Relaxed structures from a DFT study of Sr on Ta's site in Ta3N5 (Cmcm)

They can include metastable forms and reference structures, such as a clean host or a free molecule. Learned potentials proposed many of the starting structures, and made any amorphous part.

A periodic cell (N50SrTa29, charge -2, net moment 1 μB), relaxed in HSE06 with forces of up to 0.22 eV/Å left:
80
Lattice="0 -10.2616 0 0 0 10.2984 -9.6807 -5.1308 0" pbc="T T T"
N -0.005 -7.019 0.55
Ta -9.676 -6.622 0.549
Ta -7.761 -11.644 0.64
Ta -3.866 -11.615 0.604
Ta -5.811 -6.485 0.604
Ta -1.922 -6.505 0.637
N -5.77 -12.248 0.711
N -7.735 -7.138 0.75
N -3.916 -7.122 0.696
N -1.944 -1.994 0.752
N -9.652 -15.06 0.915
N -7.747 -9.775 1.219
N -3.853 -9.764 1.223
N -5.832 -4.634 1.222
N -1.942 -4.638 1.217
Ta -5.799 -13.318 2.573
N -7.571 -12.445 2.573
Sr -0.021 -8.399 2.573
Ta -7.745 -8.254 2.571
Ta -3.903 -8.189 2.573
N -5.824 -7.523 2.571
N -2.137 -7.296 2.573
Ta -1.958 -3.118 2.57
N -3.862 -2.399 2.57
N -0.002 -2.436 2.572
N -7.748 -9.775 3.927
N -3.847 -9.764 3.922
N -5.832 -4.636 3.925
N -1.939 -4.637 3.929
N -9.625 -15.061 4.229
N -5.771 -12.248 4.433
N -7.735 -7.141 4.394
N -3.917 -7.122 4.445
N -1.945 -1.993 4.389
Ta -7.765 -11.642 4.512
Ta -3.868 -11.615 4.544
Ta -5.814 -6.486 4.544
Ta -1.923 -6.504 4.507
N -0.007 -7.02 4.595
Ta -9.677 -6.619 4.594
Ta -9.678 -14.016 5.844
Ta -7.706 -8.921 5.768
Ta -3.87 -8.873 5.758
Ta -1.973 -3.786 5.771
Ta -5.81 -3.745 5.756
N -7.723 -13.42 5.938
N -9.676 -8.341 5.923
N -5.806 -8.29 5.928
N -1.945 -8.293 5.939
N -3.867 -3.152 5.921
N -7.656 -10.735 6.383
N -3.864 -10.738 6.367
N -5.814 -5.607 6.368
N -2.025 -5.601 6.383
N -0.023 -0.507 6.531
N -5.779 -12.956 7.723
N -9.671 -12.864 7.721
Ta -7.7 -12.259 7.725
Ta -3.852 -12.273 7.723
N -7.723 -7.864 7.722
N -3.885 -7.824 7.722
Ta -9.669 -7.245 7.718
Ta -5.802 -7.146 7.722
Ta -1.946 -7.127 7.721
N -1.948 -2.736 7.723
N -9.674 -5.634 8.918
N -7.652 -10.735 9.061
N -3.859 -10.739 9.073
N -5.813 -5.608 9.072
N -2.017 -5.601 9.059
N -7.723 -13.418 9.511
N -9.677 -8.338 9.523
N -5.808 -8.288 9.518
N -1.947 -8.292 9.504
N -3.868 -3.154 9.524
Ta -0.001 -8.879 9.603
Ta -7.708 -8.92 9.673
Ta -3.873 -8.873 9.682
Ta -1.975 -3.785 9.671
Ta -5.811 -3.747 9.685

A periodic cell (N50SrTa29, charge +1), relaxed in DD-RSH-CAM with forces of up to 0.17 eV/Å left:
80
Lattice="0 -10.2616 0 0 0 10.2984 -9.6807 -5.1308 0" pbc="T T T"
N -9.673 -12.223 0.604
Ta -3.87 -11.617 0.601
N -0.034 -10.078 0.585
Ta -5.784 -6.482 0.598
N -5.771 -12.255 0.724
Ta -7.707 -11.655 0.674
N -3.887 -7.132 0.707
Ta -9.669 -6.793 0.741
Ta -1.946 -6.521 0.681
N -7.688 -7.149 0.79
N -1.975 -2.029 0.792
N -7.685 -9.796 1.228
N -3.841 -9.778 1.216
N -1.968 -4.668 1.231
N -5.832 -4.643 1.217
N -7.613 -12.52 2.574
Sr 0 -8.715 2.579
Ta -7.598 -8.287 2.572
Ta -3.858 -8.235 2.573
N -9.671 -7.594 2.576
N -5.764 -7.56 2.568
N -2.066 -7.378 2.575
Ta -2.073 -3.154 2.574
Ta -5.82 -3.103 2.578
N -3.902 -2.441 2.579
N -7.69 -9.8 3.919
N -3.838 -9.775 3.93
N -1.964 -4.661 3.927
N -5.833 -4.646 3.939
N -5.777 -12.255 4.431
N -7.687 -7.167 4.358
N -3.895 -7.131 4.432
Ta -9.67 -6.793 4.414
N -1.974 -2.013 4.357
Ta -7.714 -11.653 4.479
N -0.001 -7.092 4.546
Ta -1.952 -6.518 4.476
N -9.626 -15.208 4.573
Ta -3.874 -11.613 4.554
Ta -5.791 -6.485 4.555
Ta -7.67 -8.921 5.75
Ta -3.87 -8.882 5.76
Ta -0.004 -8.607 5.817
Ta -1.997 -3.784 5.752
Ta -5.807 -3.749 5.77
N -5.799 -8.291 5.935
N -9.666 -8.248 5.874
N -3.865 -3.159 5.928
N -7.699 -13.395 5.96
N -1.978 -8.252 5.954
N -7.67 -10.726 6.363
N -3.847 -10.746 6.371
N -5.819 -5.613 6.37
N -2.013 -5.585 6.367
N -0.162 -0.252 7.141
N -5.761 -12.931 7.726
N -9.672 -12.778 7.726
Ta -3.854 -12.273 7.726
Ta -7.657 -12.209 7.73
N -7.733 -7.894 7.721
N -3.9 -7.804 7.725
Ta -9.664 -7.382 7.726
Ta -5.791 -7.145 7.724
Ta -1.995 -7.073 7.725
N -1.927 -2.747 7.729
N -9.504 -5.383 8.311
N -7.662 -10.719 9.081
N -3.839 -10.746 9.08
N -5.812 -5.614 9.074
N -2.006 -5.592 9.085
N -7.688 -13.384 9.502
N -5.799 -8.288 9.518
N -1.965 -8.273 9.481
N -3.865 -3.165 9.522
Ta -9.676 -13.741 9.637
N -9.672 -8.246 9.576
Ta -7.67 -8.916 9.695
Ta -3.867 -8.879 9.682
Ta -5.802 -3.755 9.679
Ta -2.001 -3.789 9.697

A periodic cell (N50SrTa29, net moment 1 μB), relaxed in DD-RSH-CAM with forces of up to 0.12 eV/Å left:
80
Lattice="0 -10.2616 0 0 0 10.2984 -9.6807 -5.1308 0" pbc="T T T"
Ta -3.88 -11.614 0.596
N -0.001 -7.097 0.575
Ta -5.791 -6.485 0.595
N -9.673 -15.192 0.668
N -5.782 -12.255 0.715
Ta -7.742 -11.657 0.657
N -3.895 -7.13 0.706
Ta -9.674 -6.775 0.75
Ta -1.929 -6.526 0.661
N -7.695 -7.155 0.79
N -1.98 -2.016 0.792
N -7.718 -9.797 1.222
N -3.845 -9.774 1.217
N -1.958 -4.665 1.218
N -5.844 -4.644 1.213
N -7.613 -12.503 2.572
Sr -0.009 -8.65 2.573
Ta -7.608 -8.298 2.571
Ta -3.86 -8.225 2.574
N -9.678 -7.61 2.573
N -5.771 -7.566 2.571
N -2.079 -7.359 2.572
Ta -2.077 -3.164 2.569
Ta -5.83 -3.093 2.571
N -3.907 -2.447 2.569
N -7.714 -9.796 3.924
N -3.839 -9.776 3.93
N -1.951 -4.662 3.927
N -5.841 -4.645 3.933
N -5.782 -12.255 4.426
N -7.696 -7.157 4.352
N -3.897 -7.129 4.436
Ta -9.676 -6.774 4.399
N -1.98 -2.018 4.35
N -9.672 -15.191 4.48
Ta -7.743 -11.656 4.491
Ta -1.931 -6.521 4.487
Ta -3.881 -11.617 4.552
N -0.002 -7.099 4.568
Ta -5.794 -6.485 4.553
Ta -7.689 -8.913 5.758
Ta -3.871 -8.874 5.76
Ta -0.007 -8.704 5.838
Ta -1.992 -3.779 5.76
Ta -5.815 -3.746 5.765
N -7.706 -13.387 5.948
N -5.808 -8.292 5.931
N -9.676 -8.219 5.869
N -3.87 -3.163 5.925
N -1.972 -8.261 5.955
N -7.686 -10.72 6.368
N -3.856 -10.745 6.364
N -5.824 -5.613 6.367
N -2.006 -5.586 6.369
N -9.677 -5.375 7.066
N -5.771 -12.936 7.723
N -9.678 -12.786 7.723
Ta -3.856 -12.273 7.722
Ta -7.68 -12.213 7.724
N -7.741 -7.897 7.723
N -3.904 -7.805 7.724
Ta -9.67 -7.299 7.722
Ta -5.804 -7.145 7.723
Ta -1.982 -7.08 7.725
N -1.935 -2.751 7.721
N -9.673 -5.377 8.379
N -7.676 -10.72 9.074
N -3.852 -10.746 9.075
N -5.819 -5.614 9.075
N -2.002 -5.585 9.075
N -7.708 -13.39 9.496
N -5.808 -8.292 9.516
N -1.972 -8.263 9.489
N -3.871 -3.163 9.521
Ta -0.008 -8.707 9.608
N -9.677 -8.218 9.575
Ta -7.69 -8.911 9.681
Ta -3.873 -8.877 9.681
Ta -1.995 -3.777 9.682
Ta -5.817 -3.747 9.676

A periodic cell (N50SrTa29, charge -1), relaxed in DD-RSH-CAM with forces of up to 0.31 eV/Å left:
80
Lattice="0 -10.2616 0 0 0 10.2984 -9.6807 -5.1308 0" pbc="T T T"
Ta -7.766 -11.66 0.645
Ta -3.883 -11.612 0.596
N -0.001 -7.082 0.567
Ta -5.788 -6.483 0.596
Ta -1.907 -6.524 0.647
N -9.667 -15.181 0.727
N -5.782 -12.254 0.715
N -3.896 -7.126 0.706
N -7.697 -7.148 0.794
Ta -9.675 -6.767 0.751
N -1.978 -2.007 0.793
N -7.728 -9.791 1.218
N -3.842 -9.77 1.218
N -1.948 -4.656 1.214
N -5.846 -4.641 1.216
Ta -5.832 -13.345 2.571
N -7.609 -12.488 2.572
Sr -0.01 -8.597 2.568
Ta -7.612 -8.303 2.572
Ta -3.859 -8.215 2.573
N -9.678 -7.613 2.577
N -5.773 -7.564 2.572
N -2.085 -7.342 2.572
Ta -2.073 -3.171 2.571
N -3.904 -2.444 2.571
N -7.723 -9.79 3.932
N -3.837 -9.771 3.929
N -1.946 -4.654 3.934
N -5.843 -4.641 3.932
N -9.667 -15.176 4.408
N -5.781 -12.254 4.427
N -7.698 -7.149 4.351
N -3.898 -7.126 4.437
Ta -9.677 -6.762 4.403
N -1.979 -2.008 4.353
Ta -7.767 -11.661 4.502
Ta -1.909 -6.522 4.497
Ta -3.884 -11.613 4.554
N -0.003 -7.083 4.572
Ta -5.791 -6.482 4.554
Ta -7.696 -8.905 5.765
Ta -3.863 -8.867 5.762
Ta -1.986 -3.77 5.769
Ta -5.822 -3.74 5.765
N -7.713 -13.379 5.944
Ta -0.006 -8.811 5.866
N -5.807 -8.289 5.93
N -1.964 -8.254 5.95
N -9.676 -8.21 5.877
N -3.871 -3.156 5.925
N -7.688 -10.713 6.375
N -3.86 -10.739 6.367
N -5.82 -5.608 6.369
N -2.002 -5.579 6.375
N -9.677 -5.375 7.001
N -5.774 -12.94 7.723
N -9.678 -12.779 7.72
Ta -3.853 -12.27 7.724
Ta -7.697 -12.218 7.723
N -7.738 -7.883 7.725
N -3.901 -7.806 7.724
Ta -9.667 -7.232 7.722
Ta -5.807 -7.143 7.724
Ta -1.965 -7.083 7.724
N -1.937 -2.748 7.723
N -9.679 -5.372 8.423
N -7.68 -10.712 9.069
N -3.855 -10.74 9.077
N -5.816 -5.609 9.076
N -2 -5.578 9.068
N -7.714 -13.383 9.501
N -5.808 -8.29 9.519
N -1.964 -8.256 9.495
N -3.871 -3.158 9.522
Ta -0.007 -8.813 9.569
N -9.678 -8.203 9.57
Ta -7.697 -8.901 9.675
Ta -3.865 -8.867 9.68
Ta -1.99 -3.768 9.674
Ta -5.825 -3.74 9.677

A periodic cell (N50SrTa29, charge -3), relaxed in DD-RSH-CAM:
80
Lattice="0 -10.2616 0 0 0 10.2984 -9.6807 -5.1308 0" pbc="T T T"
N -0.003 -6.987 0.542
Ta -9.675 -6.561 0.535
Ta -7.761 -11.639 0.63
Ta -3.86 -11.616 0.606
Ta -5.814 -6.487 0.606
Ta -1.919 -6.505 0.63
N -5.766 -12.255 0.702
N -7.737 -7.132 0.749
N -3.918 -7.127 0.689
N -1.939 -1.989 0.753
N -9.653 -15.032 0.996
N -7.735 -9.775 1.214
N -3.855 -9.764 1.222
N -5.829 -4.634 1.221
N -1.958 -4.64 1.212
Ta -5.787 -13.312 2.572
N -7.552 -12.428 2.573
Ta -7.77 -8.254 2.571
Sr -0.017 -8.313 2.573
Ta -3.908 -8.185 2.572
N -5.821 -7.51 2.572
N -2.15 -7.282 2.571
Ta -1.93 -3.119 2.57
N 0 -2.512 2.571
N -3.86 -2.386 2.57
N -7.727 -9.776 3.932
N -3.851 -9.764 3.923
N -5.829 -4.634 3.924
N -1.958 -4.64 3.934
N -9.638 -15.032 4.151
N -5.765 -12.254 4.44
N -7.738 -7.132 4.393
N -1.94 -1.99 4.388
Ta -7.763 -11.639 4.519
Ta -3.861 -11.615 4.543
N -3.919 -7.127 4.452
Ta -5.817 -6.486 4.541
Ta -1.922 -6.501 4.519
N -0.005 -6.988 4.602
Ta -9.677 -6.561 4.614
Ta -9.679 -14.079 5.814
Ta -7.725 -8.918 5.768
Ta -3.874 -8.875 5.76
Ta -1.957 -3.785 5.772
Ta -5.807 -3.747 5.756
N -7.73 -13.434 5.935
N -9.677 -8.368 5.927
N -5.81 -8.287 5.933
N -1.94 -8.307 5.937
N -3.865 -3.15 5.926
N -7.662 -10.736 6.388
N -3.867 -10.738 6.369
N -5.81 -5.607 6.369
N -2.019 -5.603 6.388
N -0.018 -0.548 6.46
N -5.787 -12.959 7.722
N -9.673 -12.883 7.722
Ta -7.719 -12.269 7.724
Ta -3.854 -12.276 7.724
N -7.727 -7.845 7.723
N -3.882 -7.828 7.723
Ta -9.669 -7.216 7.722
Ta -5.801 -7.147 7.724
Ta -1.925 -7.139 7.724
N -1.949 -2.719 7.722
N -0.004 -0.549 8.985
N -7.653 -10.738 9.056
N -3.864 -10.738 9.073
N -5.809 -5.607 9.073
N -2.016 -5.604 9.053
N -7.732 -13.435 9.511
N -9.679 -8.369 9.519
N -5.811 -8.288 9.514
N -1.94 -8.307 9.509
N -3.865 -3.151 9.52
Ta -0.001 -8.949 9.628
Ta -7.728 -8.917 9.672
Ta -3.877 -8.875 9.68
Ta -1.959 -3.785 9.67
Ta -5.81 -3.747 9.685

A periodic cell (N50SrTa29, charge -2, net moment 1 μB), relaxed in DD-RSH-CAM with forces of up to 0.14 eV/Å left:
80
Lattice="0 -10.2616 0 0 0 10.2984 -9.6807 -5.1308 0" pbc="T T T"
Ta -7.762 -11.643 0.642
Ta -3.865 -11.614 0.604
N -0.004 -7.024 0.551
Ta -9.675 -6.625 0.559
Ta -5.81 -6.485 0.605
Ta -1.918 -6.507 0.64
N -5.769 -12.25 0.71
N -3.914 -7.123 0.697
N -7.733 -7.139 0.753
N -1.944 -1.996 0.756
N -9.652 -15.063 0.907
N -7.747 -9.777 1.219
N -3.852 -9.765 1.222
N -5.832 -4.635 1.22
N -1.939 -4.641 1.217
Ta -5.795 -13.319 2.571
N -7.57 -12.453 2.571
Sr -0.019 -8.413 2.572
Ta -7.738 -8.256 2.572
Ta -3.901 -8.192 2.572
N -9.679 -7.565 2.572
N -5.822 -7.525 2.572
N -2.134 -7.303 2.571
Ta -1.957 -3.12 2.571
N -3.859 -2.403 2.57
N -7.745 -9.779 3.928
N -3.847 -9.764 3.923
N -5.832 -4.635 3.925
N -1.937 -4.641 3.93
N -9.628 -15.062 4.234
N -5.769 -12.251 4.432
N -7.733 -7.142 4.391
N -3.917 -7.124 4.445
N -1.944 -1.995 4.387
Ta -7.766 -11.646 4.507
Ta -3.866 -11.613 4.545
Ta -5.812 -6.483 4.544
Ta -1.918 -6.507 4.503
N -0.005 -7.027 4.592
Ta -9.676 -6.619 4.588
Ta -9.68 -14.017 5.844
Ta -7.707 -8.918 5.768
Ta -3.871 -8.873 5.757
Ta -1.974 -3.785 5.771
Ta -5.812 -3.747 5.755
N -7.724 -13.417 5.941
N -9.677 -8.332 5.923
N -5.807 -8.288 5.93
N -1.946 -8.289 5.942
N -3.868 -3.151 5.922
N -7.66 -10.733 6.378
N -3.864 -10.738 6.367
N -5.816 -5.608 6.368
N -2.024 -5.6 6.379
N -0.021 -0.501 6.548
N -5.78 -12.952 7.722
N -9.675 -12.861 7.721
Ta -7.698 -12.253 7.724
Ta -3.851 -12.27 7.724
N -7.724 -7.867 7.723
N -3.891 -7.821 7.722
Ta -9.671 -7.243 7.719
Ta -5.808 -7.143 7.724
Ta -1.954 -7.121 7.722
N -1.952 -2.737 7.723
N -9.678 -5.626 8.902
N -7.654 -10.733 9.062
N -3.859 -10.738 9.075
N -5.814 -5.607 9.075
N -2.019 -5.599 9.061
N -7.724 -13.414 9.507
N -9.678 -8.329 9.525
N -5.808 -8.289 9.518
N -1.949 -8.288 9.502
N -3.869 -3.154 9.524
Ta -0.003 -8.877 9.602
Ta -7.709 -8.917 9.673
Ta -3.874 -8.872 9.683
Ta -1.976 -3.785 9.671
Ta -5.813 -3.745 9.685

A periodic cell (N50SrTa29, charge +1, net moment 2 μB), relaxed in HSE06 with forces of up to 0.15 eV/Å left:
80
Lattice="0 -10.2616 0 0 0 10.2984 -9.6807 -5.1308 0" pbc="T T T"
Ta -3.877 -11.607 0.596
N -0.001 -7.094 0.57
Ta -5.796 -6.479 0.596
N -9.673 -15.194 0.658
N -5.779 -12.25 0.715
Ta -7.72 -11.653 0.657
N -3.9 -7.126 0.705
Ta -9.676 -6.77 0.747
Ta -1.953 -6.522 0.666
N -7.704 -7.155 0.781
N -1.974 -2.017 0.784
N -7.713 -9.793 1.223
N -3.845 -9.771 1.221
N -1.966 -4.66 1.22
N -5.848 -4.641 1.214
N -7.61 -12.502 2.572
Sr -0.009 -8.648 2.571
Ta -7.617 -8.29 2.57
Ta -3.865 -8.223 2.575
N -9.677 -7.596 2.574
N -5.78 -7.559 2.572
N -2.082 -7.357 2.571
Ta -2.069 -3.156 2.57
Ta -5.827 -3.092 2.57
N -3.9 -2.437 2.57
N -7.703 -9.795 3.923
N -3.838 -9.774 3.929
N -1.955 -4.658 3.925
N -5.84 -4.641 3.93
N -5.779 -12.251 4.427
N -7.704 -7.159 4.365
N -3.901 -7.124 4.436
Ta -9.677 -6.768 4.403
N -1.973 -2.021 4.363
N -9.676 -15.19 4.477
Ta -7.722 -11.657 4.484
Ta -3.879 -11.614 4.548
Ta -1.953 -6.516 4.482
N -0.005 -7.095 4.571
Ta -5.797 -6.479 4.55
Ta -7.67 -8.918 5.749
Ta -3.869 -8.878 5.762
Ta -0.005 -8.657 5.799
Ta -5.812 -3.75 5.767
Ta -2.007 -3.785 5.755
N -7.704 -13.393 5.944
N -5.803 -8.293 5.93
N -9.675 -8.242 5.907
N -3.873 -3.166 5.922
N -1.972 -8.265 5.954
N -7.678 -10.724 6.364
N -3.86 -10.746 6.363
N -5.822 -5.615 6.367
N -2.015 -5.592 6.365
N -9.663 -5.356 7.087
N -5.772 -12.941 7.721
N -9.677 -12.798 7.72
Ta -3.862 -12.273 7.721
Ta -7.68 -12.222 7.717
N -7.735 -7.881 7.725
N -3.901 -7.81 7.725
Ta -9.666 -7.376 7.72
Ta -5.794 -7.144 7.724
Ta -1.983 -7.087 7.724
N -1.937 -2.739 7.719
N -9.676 -5.344 8.336
N -7.671 -10.722 9.075
N -3.851 -10.748 9.073
N -5.816 -5.614 9.075
N -2.003 -5.587 9.075
N -7.706 -13.391 9.496
N -5.802 -8.292 9.519
N -1.973 -8.263 9.491
N -9.677 -8.234 9.54
N -3.874 -3.162 9.521
Ta -0.007 -8.658 9.64
Ta -7.67 -8.919 9.689
Ta -3.87 -8.884 9.681
Ta -2.011 -3.786 9.69
Ta -5.817 -3.749 9.673

A periodic cell (N50SrTa29, charge +1), relaxed in HSE06 with forces of up to 0.83 eV/Å left:
80
Lattice="0 -10.2616 0 0 0 10.2984 -9.6807 -5.1308 0" pbc="T T T"
N -9.673 -15.197 0.611
Ta -3.879 -11.614 0.597
N -0.003 -7.08 0.591
Ta -5.793 -6.478 0.594
N -5.78 -12.253 0.716
Ta -7.719 -11.653 0.669
N -3.899 -7.126 0.705
Ta -9.674 -6.778 0.739
Ta -1.955 -6.517 0.674
N -7.698 -7.153 0.782
N -1.976 -2.015 0.784
N -7.699 -9.794 1.227
N -3.852 -9.774 1.214
N -1.979 -4.659 1.227
N -5.839 -4.64 1.214
N -7.613 -12.514 2.572
Sr -0.01 -8.688 2.573
Ta -7.612 -8.285 2.568
Ta -3.869 -8.227 2.57
N -9.677 -7.594 2.572
N -5.776 -7.551 2.57
N -2.08 -7.371 2.57
Ta -2.074 -3.15 2.57
Ta -5.823 -3.097 2.571
N -3.903 -2.431 2.572
N -7.696 -9.793 3.916
N -3.847 -9.772 3.925
N -1.966 -4.659 3.919
N -5.835 -4.642 3.932
N -5.78 -12.252 4.426
N -7.699 -7.155 4.359
N -3.899 -7.129 4.434
Ta -9.677 -6.779 4.407
N -1.979 -2.017 4.359
N -9.676 -15.198 4.537
Ta -7.72 -11.652 4.476
Ta -5.796 -6.48 4.55
Ta -1.954 -6.515 4.471
Ta -3.88 -11.61 4.55
N -0.003 -7.081 4.553
Ta -7.676 -8.921 5.742
Ta -2.002 -3.785 5.745
Ta -3.875 -8.88 5.759
Ta -0.006 -8.617 5.804
Ta -5.809 -3.747 5.766
N -9.674 -8.251 5.867
N -5.805 -8.289 5.929
N -3.871 -3.159 5.924
N -7.703 -13.392 5.951
N -1.973 -8.269 5.959
N -7.676 -10.723 6.361
N -3.854 -10.745 6.368
N -5.824 -5.612 6.367
N -2.016 -5.589 6.359
N -9.662 -5.387 7.107
N -5.768 -12.935 7.722
N -9.677 -12.776 7.722
Ta -3.861 -12.272 7.724
Ta -7.669 -12.211 7.722
N -7.742 -7.884 7.722
N -3.905 -7.806 7.72
Ta -9.668 -7.391 7.721
Ta -5.795 -7.144 7.721
Ta -1.994 -7.076 7.723
N -1.931 -2.737 7.72
N -9.674 -5.387 8.338
N -7.667 -10.722 9.081
N -3.849 -10.743 9.076
N -5.819 -5.613 9.071
N -2.009 -5.588 9.078
N -7.703 -13.396 9.491
N -5.806 -8.288 9.514
N -1.973 -8.267 9.484
N -3.871 -3.162 9.52
Ta -0.005 -8.618 9.641
N -9.677 -8.249 9.576
Ta -7.677 -8.918 9.695
Ta -3.877 -8.875 9.678
Ta -5.81 -3.75 9.674
Ta -2.006 -3.788 9.697

A periodic cell (N50SrTa29, charge +1, net moment 2 μB), relaxed in DD-RSH-CAM with forces of up to 0.19 eV/Å left:
80
Lattice="0 -10.2616 0 0 0 10.2984 -9.6807 -5.1308 0" pbc="T T T"
Ta -3.884 -11.614 0.593
N -0.001 -7.098 0.579
Ta -5.787 -6.483 0.593
N -9.674 -15.193 0.69
N -5.785 -12.255 0.715
Ta -7.744 -11.664 0.655
N -3.894 -7.13 0.704
Ta -9.676 -6.783 0.746
Ta -1.928 -6.529 0.657
N -7.696 -7.154 0.785
N -1.98 -2.016 0.786
N -7.697 -9.797 1.212
N -3.847 -9.774 1.213
N -1.976 -4.663 1.211
N -5.843 -4.642 1.211
Ta -7.605 -8.309 2.546
Ta -2.08 -3.177 2.549
N -7.614 -12.498 2.574
Sr -0.008 -8.651 2.596
Ta -3.865 -8.223 2.567
N -9.678 -7.663 2.551
N -5.774 -7.559 2.571
N -2.078 -7.355 2.57
Ta -5.826 -3.091 2.566
N -3.905 -2.443 2.571
N -7.714 -9.774 3.935
N -3.857 -9.767 3.921
N -5.829 -4.637 3.927
N -1.949 -4.644 3.935
N -7.698 -7.104 4.35
N -5.785 -12.249 4.421
N -3.891 -7.125 4.431
Ta -9.679 -6.871 4.389
N -1.982 -1.977 4.352
N -9.677 -15.24 4.517
Ta -7.741 -11.649 4.473
Ta -3.894 -11.604 4.544
Ta -5.777 -6.473 4.547
Ta -1.928 -6.515 4.464
N -0.001 -7.094 4.579
Ta -7.686 -8.922 5.784
Ta -3.878 -8.872 5.754
Ta -2.003 -3.785 5.781
Ta -5.807 -3.744 5.76
N -7.705 -13.399 5.928
Ta 0.001 -8.655 5.906
N -5.81 -8.28 5.919
N -1.969 -8.278 5.933
N -9.677 -8.248 5.879
N -3.87 -3.155 5.919
N -7.662 -10.724 6.368
N -3.866 -10.737 6.361
N -5.803 -5.606 6.365
N -2.027 -5.594 6.363
N -9.67 -5.359 7.083
N -5.774 -12.925 7.717
N -9.678 -12.785 7.719
Ta -3.856 -12.261 7.721
Ta -7.668 -12.211 7.737
N -7.74 -7.888 7.719
N -3.9 -7.8 7.716
Ta -9.67 -7.291 7.723
Ta -5.802 -7.134 7.72
Ta -1.994 -7.077 7.732
N -1.933 -2.745 7.718
N -9.668 -5.373 8.396
N -7.685 -10.721 9.071
N -3.854 -10.742 9.074
N -5.815 -5.611 9.072
N -1.998 -5.588 9.07
N -7.708 -13.391 9.494
N -5.807 -8.285 9.508
N -1.969 -8.264 9.486
N -3.871 -3.158 9.512
Ta -0.006 -8.721 9.624
N -9.677 -8.22 9.568
Ta -7.686 -8.907 9.676
Ta -3.873 -8.874 9.68
Ta -1.999 -3.777 9.677
Ta -5.814 -3.747 9.675

A periodic cell (N50SrTa29, charge +1), relaxed in DD-RSH-CAM with forces of up to 0.23 eV/Å left:
80
Lattice="0 -10.2616 0 0 0 10.2984 -9.6807 -5.1308 0" pbc="T T T"
N -9.677 -15.199 0.603
Ta -3.877 -11.612 0.597
N -0.003 -7.079 0.597
Ta -5.794 -6.481 0.596
N -5.779 -12.253 0.716
Ta -7.713 -11.651 0.672
N -3.898 -7.13 0.706
Ta -9.674 -6.782 0.741
Ta -1.959 -6.517 0.676
N -7.699 -7.156 0.787
N -1.976 -2.017 0.789
N -7.699 -9.796 1.227
N -3.851 -9.774 1.216
N -1.976 -4.661 1.224
N -5.84 -4.642 1.212
N -7.616 -12.514 2.572
Sr -0.01 -8.687 2.579
Ta -7.606 -8.288 2.571
Ta -3.866 -8.23 2.573
N -9.677 -7.597 2.571
N -5.773 -7.553 2.57
N -2.078 -7.37 2.572
Ta -2.08 -3.153 2.57
Ta -5.826 -3.1 2.571
N -3.907 -2.433 2.569
N -7.698 -9.797 3.916
N -3.846 -9.774 3.927
N -1.965 -4.66 3.919
N -5.835 -4.642 3.931
N -5.779 -12.253 4.425
N -7.699 -7.159 4.354
N -3.9 -7.128 4.434
Ta -9.676 -6.784 4.404
N -1.978 -2.019 4.353
N -9.673 -15.2 4.544
Ta -7.718 -11.653 4.476
N -0.004 -7.075 4.548
Ta -1.958 -6.514 4.471
Ta -3.878 -11.613 4.551
Ta -5.797 -6.481 4.552
Ta -7.678 -8.919 5.742
Ta -2.001 -3.785 5.744
Ta -3.875 -8.878 5.76
Ta -0.005 -8.604 5.797
Ta -5.811 -3.75 5.766
N -5.805 -8.288 5.93
N -9.674 -8.25 5.867
N -3.871 -3.16 5.924
N -7.701 -13.394 5.954
N -1.974 -8.268 5.961
N -7.675 -10.721 6.361
N -3.853 -10.744 6.365
N -5.827 -5.612 6.368
N -2.017 -5.587 6.361
N -9.669 -5.38 7.118
N -5.768 -12.931 7.721
N -9.677 -12.776 7.723
Ta -3.861 -12.272 7.722
Ta -7.668 -12.21 7.721
N -7.742 -7.887 7.722
N -3.905 -7.802 7.722
Ta -9.668 -7.391 7.72
Ta -5.795 -7.145 7.722
Ta -1.993 -7.074 7.722
N -1.93 -2.735 7.72
N -9.663 -5.381 8.328
N -7.668 -10.722 9.08
N -3.846 -10.745 9.075
N -5.822 -5.613 9.073
N -2.008 -5.587 9.08
N -7.703 -13.396 9.489
N -5.806 -8.287 9.514
N -1.975 -8.27 9.481
N -3.871 -3.16 9.518
Ta -0.007 -8.604 9.64
N -9.676 -8.248 9.574
Ta -7.678 -8.919 9.693
Ta -3.877 -8.88 9.678
Ta -5.811 -3.751 9.671
Ta -2.005 -3.785 9.696
